1. Sr2H2IBr [P4mm]: r2SCAN+rVV10 formation energy -1.5 eV/atom
2. CsIF [I4/mmm]: r²SCAN calculated band gap 2.4 eV
3. NaSbTeO6 [P312], temperature: 300: PBEsol share of the heat-carrying phonons' scattering that is by four-phonon collisions at 300 K by the Boltzmann equation in PBEsol 14 %, free path beyond which half of the heat is carried at 300 K by the Boltzmann equation in PBEsol 40.4 nm
4. Zr4Re3 [P6/mmm]: r²SCAN plasma energy in r2SCAN 3.78 eV, resistivity at 300 K of a square wire 8 nm wide in r2SCAN 45.1 μΩ cm, phonon-limited resistivity at 77 K by Ziman's formula in r2SCAN 6.08 μΩ cm, rise of the phonon-limited resistivity with temperature at 300 K in r2SCAN 0.36 % per K, Drude lifetime of the electrons at 300 K in r2SCAN 9.4 fs, ratio of the highest to the lowest resistivity by direction in r2SCAN 1.9
5. RaMg [Pm-3m]: PBEsol volume 43 Å³/atom
6. KBa(N3)2F [I4/mcm]: r2SCAN+rVV10 highest vibration at Γ, without the longitudinal shift 2142 cm⁻¹
7. CsPd5BiS2 [P4/mmm]: PBEsol, from the Fermi surface mean plasma frequency 3.65 eV
8. BaGe2As2 [P42mc]: r²SCAN static dielectric constant 20
9. Th3RuAl5 [P-62m]: PBEsol formation energy -0.5 eV/atom
10. tetragonal gamma-lithium aluminium oxide: at 0 K, r2SCAN largest clamped Pockels coefficient r 0.03 pm/V, clamped n³r in the best direction 0.1 pm/V, largest clamped n³r over the permittivity along the field 0.02 pm/V
11. YRh3Ga2 [P6/mmm]: r2SCAN+rVV10 net magnetic moment 0.0 μB/atom
12. RbTlP2Se6 [Imm2]: r2SCAN+rVV10 formation energy -0.4 eV/atom
13. Li6MgBr6Cl2 [Imm2]: r²SCAN density 3.23 g/cm³, energy above competing phases 10 meV/atom, cohesive energy 3.27 eV/atom
14. BaPt [Cmcm]: r²SCAN volume 30 Å³/atom; vs measured: BaPt (P63/mmc): volume 30.01 Å³/atom (293 K, diffraction)
15. Li8BaAl [R-3m]: r²SCAN largest atomic moment 0.19 μB, magnetisation 0.00 T, size of the spin polarisation at Fermi level 0.0 %, lead of parallel spins over the best other order -28.6 meV per magnetic atom
16. brannerite-type cadmium metavanadate [C2/m]: r²SCAN mean electron effective mass 2.58 m_e